Simulation summary

NiH (Fm-3m) by r²SCAN => lattice constant a 3.679 Å; vs experimental value: a = 3.725 Å (β, fcc)
rock-salt AlN doped with 83.3 at.% Ga (cation basis), fully relaxed, single Ga40Al8N48 SQS by r2SCAN+rVV10 => lattice constant a 4.183 Å
Sc-doped wurtzite GaN with Sc on 58.3% of cation sites, fully relaxed, single Sc28Ga20N48 SQS by GGA-PBEsol => lattice constant a 3.471 Å, lattice constant c 4.817 Å
In2RuLi (Fm-3m) by RPBE => lattice constant a 6.584 Å; vs experimental value: a = 6.439 Å (diffraction)
(La, Li) co-doped SrTiO3 perovskite (1 La and 1 Li on Sr sites per 8 f.u.), lowest arrangement found, stress-free, space group Amm2, pseudocubic axes a ≤ b ≤ c by LDA (remark: not checked against measurements) => lattice constant a 3.816 Å, lattice constant b 3.865 Å, lattice constant c 3.865 Å, volume per formula unit 57.00 Å³, mean bond angle at the anions that join octahedra 166.0 degrees, largest deviation of a cell angle from 90° 0.6 degrees
vacancy-compensated Y-doped Pca2₁ HfO2, Y on 6.25% of cation sites and vacancies on 1.56% of O sites, (001) film, +2% epitaxial strain, one Hf30Y2O63 SQS supercell by r2SCAN+rVV10 (remark: not checked against measurements) => lattice constant a 5.350 Å, lattice constant b 5.135 Å, lattice constant c 5.015 Å
MoSi2 (I4/mmm), C11b structure, at a fixed hydrostatic pressure of 8 GPa by r²SCAN => lattice constant a 3.163 Å, lattice constant c 7.744 Å; vs experimental value: MoSi2 (C11b, I4/mmm) at ambient pressure: a = 3.206, c = 7.845 Å
GaN:La (33.3 cat%), layered hexagonal structure with the layers fixed flat, fully relaxed, single Ga32La16N48 SQS by r²SCAN (remark: not checked against measurements) => lattice constant a 3.579 Å, lattice constant c 5.436 Å
layered hexagonal (held flat) Al0.75Sc0.25N with Hf on 12.5% of the cation sites and compensating vacancies on 4.17% of the cation sites, stress-free, one quasi-random Al28Sc12Hf6N48 cell by r2SCAN+rVV10 (remark: not checked against measurements) => lattice constant a 3.452 Å, lattice constant c 4.348 Å
rutile-phase TiO2 with 1 substitutional Si on the Ti sublattice per 8-formula-unit supercell, P1 structure, (101) film constrained to the SnO2 lattice, directions refer to the ideal rutile unit cell by GGA-PBEsol (remark: not checked against measurements) => lattice constant a 4.797 Å, lattice constant b 4.769 Å, lattice constant c 2.875 Å, volume per formula unit 32.82 Å³, largest deviation of a cell angle from 90° 3.6 degrees
Cr-doped wurtzite AlN with Cr on 25% of cation sites, fully relaxed, single Al36Cr12N48 SQS by r²SCAN (remark: not checked against measurements) => lattice constant a 3.160 Å, lattice constant c 4.933 Å
vacancy-compensated Eu-doped Pca2₁ HfO2, Eu on 12.5% of cation sites and vacancies on 3.12% of O sites, fully relaxed, single Hf28Eu4O62 SQS by LDA (remark: not checked against measurements) => lattice constant a 5.201 Å, lattice constant b 5.027 Å, lattice constant c 5.075 Å
Gd-doped wurtzite AlN with Gd on 16.7% of cation sites, (0001) film, -1% epitaxial strain, one Al40Gd8N48 SQS supercell by r2SCAN+rVV10 (remark: not checked against measurements) => lattice constant a 3.195 Å, lattice constant c 5.144 Å
Al-doped wurtzite Zn0.67Mg0.33O with Al on 12.5% of cation sites and charge-compensating vacancies on 6.25% of cation sites, fully relaxed, single Zn23Mg16Al6O48 SQS by HSE06 (remark: not checked against measurements) => lattice constant a 3.237 Å, lattice constant c 5.116 Å
wurtzite GaN in which Mg replaces 2.08% of the cations and O replaces 2.08% of the anions, fully relaxed, single Ga47MgN47O SQS by GGA-PBEsol (remark: not checked against measurements) => lattice constant a 3.186 Å, lattice constant c 5.187 Å
anatase TiO2 with 2 Al for Ti and 1 O vacancy in 8 formula units, lowest arrangement found, (001) film at -2% biaxial strain, space group P-1, the ideal anatase cell's axes a ≤ b by GGA-PBEsol (remark: not checked against measurements; the anatase cell is partly reconstructed; functionals give different forms of the anatase cell; its symmetry isn't settled) => lattice constant a 3.359 Å, lattice constant b 3.573 Å, lattice constant c 10.383 Å, volume per formula unit 30.32 Å³, largest deviation of a cell angle from 90° 12.6 degrees
(111) SrTiO3/BaTiO3 perovskite SL, repeat unit of 1 + 1 cation layers, cell fully relaxed in R3m, pseudocubic a, b, c from shortest to longest by GGA-PBEsol (remark: not checked against measurements) => lattice constant a 3.943 Å, lattice constant b 3.943 Å, lattice constant c 3.943 Å, volume per formula unit 61.29 Å³, mean bond angle at the anions that join octahedra 173.8 degrees, largest deviation of a cell angle from 90° 0.1 degrees
polar orthorhombic (Pca21) Hf0.5Zr0.5O2 with Ge on 6.25% of the cation sites, (001) film at -1% biaxial strain, one quasi-random Hf15Zr15Ge2O64 cell by r²SCAN (remark: not checked against measurements) => lattice constant a 5.249 Å, lattice constant b 4.978 Å, lattice constant c 5.094 Å
rock-salt AlN doped with 50 at.% In (cation basis), fully relaxed, single Al24In24N48 SQS by LDA (remark: not checked against measurements) => lattice constant a 4.365 Å
vacancy-compensated Lu-doped Pca2₁ Hf0.5Zr0.5O2, Lu on 12.5% of cation sites and vacancies on 3.12% of O sites, fully relaxed, single Hf14Zr14Lu4O62 SQS by r²SCAN (remark: not checked against measurements) => lattice constant a 5.260 Å, lattice constant b 5.079 Å, lattice constant c 5.126 Å
anatase-phase TiO2 with 2 In substituted for Ti and 2 H inserted interstitially in a cell of 8 formula units, space group P1, fully optimized lattice, most stable atomic arrangement found, axes referred to ideal anatase with a ≤ b by r2SCAN+rVV10 (remark: not checked against measurements) => lattice constant a 3.781 Å, lattice constant b 3.799 Å, lattice constant c 10.196 Å, volume per formula unit 36.61 Å³, largest deviation of a cell angle from 90° 1.3 degrees
tetragonal Mo5Si3 by r²SCAN => lattice constant a 9.6412 Å, lattice constant c 4.8938 Å; vs experimental value: a = 9.643, c = 4.91 Å (D8m)
a random fcc Ir0.25Rh0.75 alloy by r²SCAN => lattice constant a 3.813 Å, mean Ir-Ir bond length 2.693 Å, mean Ir-Rh bond length 2.694 Å, mean Rh-Rh bond length 2.698 Å
In-doped wurtzite AlN with In on 8.33% of cation sites, (0001) film, +1% epitaxial strain, one Al44In4N48 SQS supercell by LDA (remark: not checked against measurements) => lattice constant a 3.152 Å, lattice constant c 4.977 Å